- monoclinic Zn12Hg3S3As2Se10 (Cm), two widely spaced dopants: HSE06 calculated largest eigenvalue gap in the neighborhood of the Fermi level 1.240 eV, calculated energy gap between occupied and unoccupied states 0.000 eV
- monoclinic Y2C3N6 (C2/m), cadmium-on-yttrium substitution, site fraction 1/8: vdW-DF2 calculated largest eigenvalue gap in the neighborhood of the Fermi level 2.445 eV, calculated energy gap between occupied and unoccupied states 0.000 eV
- monoclinic Ge4HfSnO8 (P2/m), neutral vacancy on the germanium sublattice (site 2 of 2), supercell of 42 atoms: DD-RSH-CAM (remark: doubtful) calculated largest eigenvalue gap in the neighborhood of the Fermi level 1.266 eV
- UCu2P2O10 (C2/m), neutral P-on-Cu antisite, 30-atom cell: HISS (remark: doubtful) calculated largest eigenvalue gap in the neighborhood of the Fermi level 0.934 eV
- rhombohedral cadmium carbodiimide (R-3m), germanium-on-cadmium substitution, site fraction 1/16: HSE06 calculated largest eigenvalue gap in the neighborhood of the Fermi level 3.270 eV, calculated energy gap between occupied and unoccupied states 3.270 eV
- Sc2Mn2O7 (Fd-3m), Cd substituting for Sc, 1 in 8: r2SCAN calculated largest eigenvalue gap in the neighborhood of the Fermi level 1.917 eV, calculated energy gap between occupied and unoccupied states 0.000 eV
- scheelite-type YVO4 (I41/a), In substituting for Y, 1 in 4: DD-RSH-CAM calculated largest eigenvalue gap in the neighborhood of the Fermi level 5.524 eV, calculated energy gap between occupied and unoccupied states 5.524 eV; vs measured: undoped YVO4 (I41/amd): band gap = 3.8 eV
- Ca9Sn3O2 (P-3m1), neutral O vacancy, 28-atom cell: HSE06 calculated largest eigenvalue gap in the neighborhood of the Fermi level 0.477 eV, calculated energy gap between occupied and unoccupied states 0.477 eV
- tetragonal ordered Mg0.5Cd0.25Hg0.25Te (I-4): HSE06 calculated largest eigenvalue gap in the neighborhood of the Fermi level 1.898 eV, calculated energy gap between occupied and unoccupied states 1.898 eV
- triclinic HgMnC4N4S4 (P1), neutral carbon on the nitrogen site, supercell of 28 atoms: HSE06 calculated largest eigenvalue gap in the neighborhood of the Fermi level 1.917 eV, calculated energy gap between occupied and unoccupied states 1.917 eV, net spin magnetization integrated over the cell 9 μ_B, maximum local spin moment 4.478 μ_B
- Y2Sc3In3N8 (P-4m2): TPSSh calculated largest eigenvalue gap in the neighborhood of the Fermi level 0.978 eV, calculated energy gap between occupied and unoccupied states 0.978 eV
- monoclinic HgAg4Ge2S7 (Cc), copper-on-silver substitution (site 2 of 4), site fraction 1/8: PBE0 calculated largest eigenvalue gap in the neighborhood of the Fermi level 2.258 eV, calculated energy gap between occupied and unoccupied states 2.258 eV
- orthorhombic ordered Sn0.0625Si0.4375Ge0.5 (Pmm2), lead-on-silicon substitution (site 4 of 5), site fraction 1/14: HSE06 calculated largest eigenvalue gap in the neighborhood of the Fermi level 0.694 eV, calculated energy gap between occupied and unoccupied states 0.694 eV
- cubic dimagnesium germanide, rhodium-on-magnesium substitution, doped with 12.5% rhodium: HSE06 calculated largest eigenvalue gap in the neighborhood of the Fermi level 0.433 eV, calculated energy gap between occupied and unoccupied states 0.000 eV; vs measured: undoped Mg2Ge (Fm-3m): band gap = 0.57 eV (0 K, indirect)
- orthorhombic VNbTa2O10 (Amm2): DD-r2SCANH calculated largest eigenvalue gap in the neighborhood of the Fermi level 4.395 eV, calculated energy gap between occupied and unoccupied states 4.395 eV
- cubic calcium pyrotantalate (Fd-3m), palladium-on-calcium substitution, site fraction 1/8: HSE06 calculated largest eigenvalue gap in the neighborhood of the Fermi level 2.251 eV, calculated energy gap between occupied and unoccupied states 2.251 eV
- rhombohedral GaCrV2O6 (R3), neutral interstitial vanadium, supercell of 40 atoms: r2SCAN+rVV10 calculated largest eigenvalue gap in the neighborhood of the Fermi level 0.359 eV, calculated energy gap between occupied and unoccupied states 0.074 eV
- trigonal ordered ZnS0.5Se0.25Te0.25 (P3m1): HSE06 calculated largest eigenvalue gap in the neighborhood of the Fermi level 1.342 eV, calculated energy gap between occupied and unoccupied states 1.342 eV
- monoclinic Al3Ga3As5Sb (Pm), lead-on-aluminum substitution (site 1 of 3), site fraction 1/12: HSE06 calculated largest eigenvalue gap in the neighborhood of the Fermi level 0.739 eV, calculated energy gap between occupied and unoccupied states 0.000 eV
- tetragonal lanthanum copper oxytelluride (P4/nmm), neutral vacancy on the tellurium sublattice, supercell of 32 atoms: GW (G₀W₀@PBEsol) calculated largest eigenvalue gap in the neighborhood of the Fermi level 1.868 eV, calculated energy gap between occupied and unoccupied states 1.868 eV; vs measured: undoped LaCuOTe (P4/nmm): band gap = 2.31 eV (298 K, bulk sample)
- orthorhombic In4TlI5 (Immm): HSE06 calculated largest eigenvalue gap in the neighborhood of the Fermi level 1.853 eV, calculated energy gap between occupied and unoccupied states 1.853 eV
- cubic VHfF6 (Fm-3m): QSGW (remark: doubtful) calculated largest eigenvalue gap in the neighborhood of the Fermi level 7.034 eV
- orthorhombic germanium(II) fluoride (P212121), tin-on-germanium substitution, doped with 6.25% tin: DSH calculated largest eigenvalue gap in the neighborhood of the Fermi level 6.529 eV, calculated energy gap between occupied and unoccupied states 6.529 eV
- monoclinic SrO6Br2 (Cc): vdW-DF3-opt2 calculated largest eigenvalue gap in the neighborhood of the Fermi level 4.317 eV, calculated energy gap between occupied and unoccupied states 4.317 eV
- monoclinic Sn2Si5 (C2/m), boron-on-silicon substitution (site 2 of 5), site fraction 1/30: HSE06 calculated largest eigenvalue gap in the neighborhood of the Fermi level 0.441 eV, calculated energy gap between occupied and unoccupied states 0.000 eV
- Pt2SnTiSe8, vanadium-on-platinum substitution (site 1 of 2) in a sheet, site fraction 1/6: mBEEF calculated largest eigenvalue gap in the neighborhood of the Fermi level 0.578 eV, calculated energy gap between occupied and unoccupied states 0.578 eV
- tetragonal Cu2CaSiS4 (I-42m), neutral argon interstitial defect, supercell of 32 atoms: HSE06 calculated largest eigenvalue gap in the neighborhood of the Fermi level 2.721 eV, calculated energy gap between occupied and unoccupied states 2.721 eV
- rhombohedral B4PAsSb2 (R3m), neutral vacancy on the boron sublattice (next to 3 P and 1 Sb), supercell of 32 atoms: HSE06 calculated largest eigenvalue gap in the neighborhood of the Fermi level 0.417 eV, calculated energy gap between occupied and unoccupied states 0.000 eV
- cubic Ca4LiB3N6 (Im-3m): DSH calculated largest eigenvalue gap in the neighborhood of the Fermi level 4.046 eV, calculated energy gap between occupied and unoccupied states 4.046 eV
- OII-hafnium(IV) oxide, silver-on-hafnium substitution, doped with 25% silver: LDA calculated largest eigenvalue gap in the neighborhood of the Fermi level 2.795 eV, calculated energy gap between occupied and unoccupied states 0.000 eV; vs measured: undoped HfO2 (P21/c): band gap = 5.9 eV
- triclinic cupric tungstate, niobium-on-tungsten substitution, site fraction 1/4: PBE0-1/3 (remark: not the ground state; doubtful) calculated largest eigenvalue gap in the neighborhood of the Fermi level 2.788 eV; vs measured: undoped CuWO4 (triclinic, wolframite-related, P-1): band gap = 2.3 eV (300 K, optical absorption)
- cubic ordered K0.25Li0.75TaO3 (Im-3), tungsten-on-tantalum substitution, site fraction 1/8: LAK calculated largest eigenvalue gap in the neighborhood of the Fermi level 3.292 eV, calculated energy gap between occupied and unoccupied states 0.000 eV